DFT results

Crystal  Symmetry  Case  experiment  Method  Volume [Å³/atom]
trigonal TiTa₄SiC₄  P3m1, no. 156  ISPIN = 1  -  GGA-PBE  12.1
BeB2  Cmcm  -  -  GGA-PBE  7.7
cubic Mg₂RhPb intermetallic  F4̄3m, no. 216  -  -  r²SCAN  18.6
monoclinic beryllium manganese oxide (Be₂MnO₃)  Cc, no. 9  -  -  r2SCAN+U+rVV10  8.6
triclinic manganese iron oxide (Mn₂Fe₅O₁₂)  P1, no. 1  -  -  r2SCAN+U  9.9
monoclinic thallium aluminum telluride (TlAlTe₂)  P2₁/c, no. 14  -  -  r2SCAN+rVV10  33.3
hexagonal Mn₃Co₃SiP₂  P6̄, no. 174  -  -  GGA-PBE  11.5
monoclinic lithium nickel ruthenium oxide (Li₂Ni₃RuO₈)  Pm, no. 6  -  -  r2SCAN+U  9.5
rhombohedral lithium vanadium fluoride (LiVF₆)  R3̄, no. 148  -  -  r2SCAN+U  12.0
brannerite-type CuV2O6  C2/m  -  -  r²SCAN  11.0
KAu4In2  I4/mcm  -  volume 22.45 Å³/atom (293 K, diffraction)  GGA-PBE  23.9
cubic iridium antimonide (IrSb₂)  Pa3̄, no. 205  -  -  GGA-PBE  22.8